Calculated properties

| Compound | Symmetry | System | Method | Remark | Result | measured |
|---|---|---|---|---|---|---|
| trigonal iron nitride Fe2N | P-31m | - | SevenNet-0 (machine-learned potential) | - | heat of formation -0.13 eV per atom | Fe2N (orthorhombic, Pbcn): formation enthalpy = -3.8 kJ/mol (298 K) |
| tetragonal tin germanide SnGe3 | P-4m2 | - | LDA | - | heat of formation 0.04 eV per atom | - |
| monoclinic MoW3S2Se6 | Pm | under uniaxial strain of +3% in the [010] direction | PET-MAD-S 1.6+D3(BJ) (machine-learned potential) | - | strain energy 10.47 meV per atom; σ_uniaxial (tensile > 0) 5.384 GPa | - |
| B2 AlRh | - | - | r2SCAN | - | density of states within about 0.2 eV of the Fermi energy 0.236 states/eV per atom; isotropic shear modulus μ (Hill approximation) 106.4 GPa; E_VRH 274.3 GPa; elastic stiffness c11 331.3 GPa; elastic stiffness c12 158.6 GPa; elastic stiffness c44 122.4 GPa | - |
| rhombohedral barium titanium nickel antimonide BaTiNi2Sb2 | R3m | under uniaxial strain of +1% in the [0001] direction | PBEsol | - | volume 22.1 Å3/atom | - |
| MoSSe | P63mc | - | PBE+D3(BJ) | - | volume 18.4 Å3/atom | - |
| beta-HgS | - | - | optB88-vdW | - | isotropic shear modulus μ (Hill approximation) 12.13 GPa; E_VRH 33.73 GPa; elastic stiffness c11 59.43 GPa; elastic stiffness c12 47.33 GPa; elastic stiffness c44 19.27 GPa; VRH Poisson's ratio 0.391 | C11 = 81.3 GPa (β, 300 K), C12 = 62.2 GPa (β, 300 K), C44 = 26.4 GPa (β, 300 K) |
| monoclinic GeSi2O6 | C2 | under uniaxial strain of -1.2% in the [100] direction | PET-OMat-S (machine-learned potential) | - | volume 13.5 Å3/atom | - |
| rhombohedral LaN3O6 | R3m | - | PBEsol | - | conduction-band effective mass 3.12 m₀ | - |
| tetragonal nickel lead antimonide Ni6PbSb | P4/mmm | - | PBE | - | volume 13.4 Å3/atom | - |
| NaZn2Mg2 | I4/mmm | - | PET-OMat-S (machine-learned potential) | doubtful: it relaxed to a cell whose proportions differ from the given one's by over 8%; without LO-TO splitting | highest Γ-point phonon frequency 223 cm-1 | - |
| trigonal ZnMgSSe | P3m1 | - | CHGNet 0.3.0+D3(BJ) (machine-learned potential) | without LO-TO splitting | highest Γ-point phonon frequency 307 cm-1 | - |
| orthorhombic GeSi3 | Imm2 | +0.5% (010) biaxial strain | Tersoff (force field) | - | strain energy 0.663 meV per atom; average in-plane stress (tensile positive) 1.029 GPa | - |
| D019 GaTi3 | - | - | MACE-MPA-0 (machine-learned potential) | - | heat of formation -0.33 eV per atom | - |
| indium sulfide InS | - | two-dimensional (2D) nanosheet | PBEsol+D3(BJ)+SOC | - | electron affinity χ 3.76 eV | - |
| monoclinic indium gallium aluminum nitride InGa5Al2N8 | Cm | - | PBE+D4 | doubtful: it includes the strain energy of another functional's geometry | heat of formation -0.73 eV per atom | - |
| KNaFeF4 | I4mm | +1% uniaxial strain along [001] | PBEsol | - | volume 14.8 Å3/atom | - |
| Na2PdC2 | P-3m1 | at 2.5 GPa | BLYP | - | volume 17.8 Å3/atom | - |
| tetragonal potassium magnesium scandium nitride KMgScN2 | P-4m2 | - | PBEsol | - | calculated bandgap energy 1.55 eV | - |
| rock-salt LiCl | Fm-3m | -1% biaxial strain in the (001) plane | r2SCAN+D3(BJ) | doubtful; without LO-TO splitting | highest Γ-point phonon frequency 292 cm-1 | LiCl (Fm-3m): highest zone-centre phonon = 201 cm⁻¹ (film, far-infrared transmission) |
| rhombohedral Mn2P2S3Se3 | R3 | +1% biaxial strain in (0001), no Poisson relaxation | rev-vdW-DF2 | - | total magnetic moment per atom 0.00 μB per atom | - |
| rock-salt AgCl | Fm-3m | +1.5% biaxial strain in the (110) plane | HSE06@PBE | - | calculated lowest direct bandgap 4.085 eV | unstrained AgCl (Fm-3m): smallest direct gap = 5.15 eV |
| monoclinic Ga3InP2Sb2 | Pm | - | PBE | - | volume 26.5 Å3/atom | - |
| tetragonal lead zirconium titanium oxide Pb2ZrTiO6 | P4/mmm | - | PBE | - | heat of formation -2.37 eV per atom | - |
| rhombohedral Sc5N4P | R-3m | +4.5% (11-20) biaxial strain | PBE | - | cell parameter along the c axis 43.68 angstrom; crystal density 3.835 g/cm³; nearest-neighbor distance averaged over all atoms 2.281 angstrom; shortest center-to-vertex distance in the P coordination polyhedron 2.739 angstrom; distance from P to its farthest first-shell neighbor 2.766 angstrom; out-of-plane strain ε⊥ for the (11-20) orientation -2.572 % | - |
| Sr2TiPbO6 | Amm2 | at 12 GPa | PBE | - | conduction-band effective mass 0.41 m₀ | - |
| cubic beryllium cobalt oxide BeCo2O4 | Fd-3m | - | PBE+U | - | total magnetic moment per atom 0.00 μB per atom | - |
| tetragonal Co-Fe-Ni compound Co3Fe2Ni5 | P4/mmm | - | SevenNet-0 (machine-learned potential) | - | minimum optical phonon frequency ω_min at the Γ point (imaginary modes negative) 84.32 cm-1 | - |
| rhombohedral FeF3 | R-3c | shear strain of +2.25% between the [11-20] and [1-100] directions | PBEsol | - | nearest-neighbor distance averaged over all atoms 1.933 angstrom; shortest center-to-vertex distance in the F coordination polyhedron 1.928 angstrom; distance from F to its farthest first-shell neighbor 1.942 angstrom | - |
| Sn2SSe3 | P-3m1 | P-3m1 order with 25% unlike pairs | r2SCAN+D3(BJ) | - | energy relative to the P3m1 ordering 0.155 meV per atom | - |
| trigonal titanium chromium nitride TiCrN2 | P-3m1 | - | PET-OMat-S (machine-learned potential) | - | minimum optical phonon frequency ω_min at the Γ point (imaginary modes negative) 97.08 cm-1 | - |
| Ge2HfSnO6 | P4/mmm | - | MACE-MPA-0 (machine-learned potential) | - | volume 13.6 Å3/atom | - |